Measurements on unstrained PtCoO2 (delafossite 3R, R-3m) find c = 17.808 Å (300 K, hexagonal setting, x-ray diffraction). Within PBEsol, delafossite PtCoO2 (+0.75% biaxial strain parallel to (11-20)) is found to have a unit-cell edge length c of 17.84 Å, a theoretical density of 11.69 g/cm^3, a mean nearest-neighbour (NN) spacing of 1.917 Å, a smallest first-neighbour distance of platinum of 1.999 Å, a d_max from Pt to its first coordination shell of 1.999 Å and a relative change in the (11-20) interplanar spacing of -0.617 %.

TiWO5 [Amm2] was studied in PBEsol (remark: doubtful), where its unit-cell edge length c equals 12.69 Å.

In the lab, unstrained HfSiO4 (tetragonal, I41/amd) shows a density of 7 g/cm³ (298 K). hafnium silicate [P-6m2] (+2% biaxial strain parallel to (10-10)) was studied in r2SCAN, where its unit-cell edge length c equals 9.599 Å, its theoretical density equals 3.224 g/cm^3, its mean nearest-neighbour (NN) spacing equals 1.700 Å, its smallest first-neighbour distance of oxygen equals 1.618 Å, its d_max from O to its first coordination shell equals 1.958 Å and its relative change in the (10-10) interplanar spacing equals -2.608 %.

As measured, unstrained Sc (hcp, P63/mmc) has a density of 3 g/cm³. As measured, unstrained Sc (hexagonal, P63/mmc) has a = 3.31, c = 5.28 Å. Within r2SCAN, hcp scandium (+2.25% biaxial strain parallel to (10-10)) is found to have a unit-cell edge length c of 5.308 Å, a theoretical density of 2.913 g/cm^3, a mean nearest-neighbour (NN) spacing of 3.276 Å, a smallest first-neighbour distance of scandium of 3.276 Å, a d_max from Sc to its first coordination shell of 3.404 Å and a relative change in the (10-10) interplanar spacing of -1.594 %.